DFT results

chalcopyrite BeGeP$_{2}$, at T = 300 K | r2SCAN | cubic anharmonicity of the forces at classical thermal amplitudes as a percentage of the harmonic term 14 | 4ph percentage of the scattering rate of heat-carrying modes 5 | coherence contribution to lattice thermal conductivity in percent 0.00
NiSr$_{2}$TeO$_{6}$ (space group Fm-3m, No. 225) | r²SCAN+U (remark: has imaginary modes; without LO-TO splitting) | highest-frequency Γ mode without LO–TO splitting 779 cm-1 [experimental value: NiSr2TeO6 (C2/m): highest zone-centre phonon 762 cm⁻¹ (powder, Raman)]
C2H6BaN8O4 (space group C2/c), holes | r²SCAN + SOC (remark: The holes are so heavy that they may hop rather than move in bands, which the calculation assumes) | Seebeck coefficient α for a doping density of 1e+18/cm³ at 900 K 807 μV/K | Seebeck coefficient α for a doping density of 1e+19/cm³ at 900 K 609 μV/K | Seebeck coefficient α for a doping density of 1e+20/cm³ at 900 K 410 μV/K | Seebeck coefficient α for a doping density of 1e+21/cm³ at 900 K 212 μV/K
InP4N7 (space group Pmn21) | r2SCAN | Raman shift of the strongest line 711 cm-1 | area % of the strongest Raman peak 21 | Raman scattering efficiency S of the strongest mode 190 ×10⁻⁹ per cm per sr | total Raman scattering efficiency 930 ×10⁻⁹ per cm per sr | mean optical dielectric constant 4.90
orthorhombic sodium tantalate (space group Pnma, No. 62) | r2SCAN (remark: without LO-TO splitting) | highest-frequency Γ mode without LO–TO splitting 949 cm-1
SrZnO2 (space group Pnma) | r2SCAN | valence band edge slope dE_v/dT at 300 K with fixed lattice parameters 0.27 meV/K | shift of the valence band top due to zero-point vibrations in a fixed cell 256 meV | VBM renormalization at 300 K without thermal expansion 298 meV
GaAg$_{2}$BS$_{4}$ (space group I-4, No. 82) | r2SCAN | powder SHG coefficient 20.0 pm/V | maximum SHG coefficient d for parallel pump and harmonic polarizations 27.3 pm/V | Miller's ratio 0.110 pm/V
CaGaO$_{4}$B (space group Ccc2, No. 37), at T = 300 K | r2SCAN | frequency ω at which the normalized cumulative κ$_{L}$ reaches 50% 51 cm-1 | frequency ω at which the normalized cumulative κ$_{L}$ reaches 90% 151 cm-1
barium metasilicate (space group C2/c, No. 15) | r2SCAN | electron Fröhlich coupling constant 2.98 | polaron binding energy E$_{pol}$ (electron) 147 meV | electron polaron effective mass 0.89 mₑ | dimensionless Fröhlich hole–phonon coupling constant 15.4 | average LO phonon energy 47 meV
Mg$_{2}$GeSe$_{4}$ (space group Pnma, No. 62) | r2SCAN | nearest-neighbour bond length d(Ge–Se) 2.33 Å | nearest-neighbour bond length d(Mg–Se) 2.69 Å
CaSiTeO6 (space group P312), electrons | r²SCAN + SOC | Seebeck coefficient α for a doping density of 1e+18/cm³ at 300 K -424 μV/K | Seebeck coefficient α for a doping density of 1e+19/cm³ at 300 K -232 μV/K | Seebeck coefficient α for a doping density of 1e+20/cm³ at 300 K -81 μV/K | Seebeck coefficient α for a doping density of 1e+21/cm³ at 300 K -20 μV/K
Ba2MnNbO6 (space group I4/mmm), at 600 K | r²SCAN+U | lattice contribution to the thermal conductivity 3.3 W/mK | lattice thermal conductivity without isotope scattering 3.3 W/mK | κ$_{L}$ at 100 nm grain size 2.8 W/mK | thermal diffusivity due to phonons 1.1 mm²/s | isochoric heat capacity per unit volume 2.91 MJ/(m³ K) | anharmonic phonon linewidth as a percentage of phonon frequency (weighted by heat capacity) 4.6
UCsO$_{3}$Cl (space group P2$_{1}$/m, No. 11) | r2SCAN | calculated band gap E$_{g}$ 2.1 eV
Rh$_{2}$Ni$_{2}$TiHf$_{2}$As$_{4}$ (space group Pm, No. 6) | r2SCAN | vibrational free energy F$_{vib}$ at T = 50 K 31 meV per atom | vibrational free energy F$_{vib}$ at T = 100 K 27 meV per atom | vibrational free energy F$_{vib}$ at T = 200 K 9 meV per atom | vibrational free energy F$_{vib}$ at T = 298 K -20 meV per atom | vibrational free energy F$_{vib}$ at T = 600 K -153 meV per atom | vibrational free energy F$_{vib}$ at T = 1000 K -388 meV per atom
ReLa$_{2}$O$_{5}$ (space group I4/m, No. 87), holes | HSE06 + SOC | Seebeck coefficient α for a doping density of 1e+18/cm³ at 600 K 778 μV/K | Seebeck coefficient α for a doping density of 1e+19/cm³ at 600 K 580 μV/K | Seebeck coefficient α for a doping density of 1e+20/cm³ at 600 K 380 μV/K | Seebeck coefficient α for a doping density of 1e+21/cm³ at 600 K 175 μV/K
BiRbS$_{2}$ (space group R-3m, No. 166), conduction-band electrons | HSE06 + SOC | Seebeck coefficient α for a doping density of 1e+18/cm³ at 300 K -383 μV/K | Seebeck coefficient α for a doping density of 1e+19/cm³ at 300 K -197 μV/K | Seebeck coefficient α for a doping density of 1e+20/cm³ at 300 K -71 μV/K